Simulation summary

Within HSE06+BSE, β-germanium(IV) nitride in P63/m is found to have a n(589 nm) with excitonic effects of 2.219. Experiment gives Ge3N4 (Fd-3m) a refractive index of 2.4 (Brillouin scattering combined with laser ultrasonics). Within r2SCAN meta-GGA, zircon-type hafnium orthosilicate (ε_[110] = -2%, uniaxial) is found to have an average Poisson strain of 0.728 %. Within WC, BeCdO2 in I-42d (ε_[100] = -2%, uniaxial) is found to have a theoretical energy band gap of 1.34 eV. CaYNi2 in P4/mmm (in the CaYPt2 lattice) was studied in DFT (PBEsol), where its lowest Γ-point phonon frequency excluding acoustic modes (imaginary reported as negative) equals 77.25 cm⁻¹. Within r2SCAN+D3(BJ), MgAlBF8 in Cm is found to have a volume per atom of 12.5 A^3/atom. Within r2SCAN meta-GGA, Ti5AlMo3Ni3 in Cmm2 (remark: doubtful: the cell and its end members may not have kept one structure) is found to have an E_mix (ref. Ti2MoNi and Al2MoNi, both P4/mmm) of 0.701 meV/atom. Within HISS, Pd3Au in I4/mmm (at p = 8 GPa) (remark: doubtful: it relaxed to a cell whose proportions differ from the given one's by over 8%; without LO-TO splitting) is found to have a highest optical phonon frequency at Γ of 218 cm⁻¹. ZnO in R3m was studied in HSE06 hybrid DFT, where its formation energy equals -1.54 eV/atom. Experimentally, ZnO (P63mc) has a formation enthalpy of -348.28 kJ/mol, or -1.8048 eV/atom (298.15 K). Within DFT (PBEsol), CaAg3Zn2 in Cmmm is found to have a compression modulus of 81 GPa. Within rigid-ion Morse (force field), SrCa3O4 in P-43m is found to have an isotropic aggregate VS of 1.616 km/s and a θD from the mean sound velocity of 203.4 K. Within DFT (PBEsol), Y3Ru2Ni in P4/mmm is found to have a compression modulus of 113 GPa. hexagonal palladium silicide was studied in HSE06 hybrid DFT, where its electronic density of states near the Fermi level (within about 0.2 eV) equals 0.167 states/eV per atom.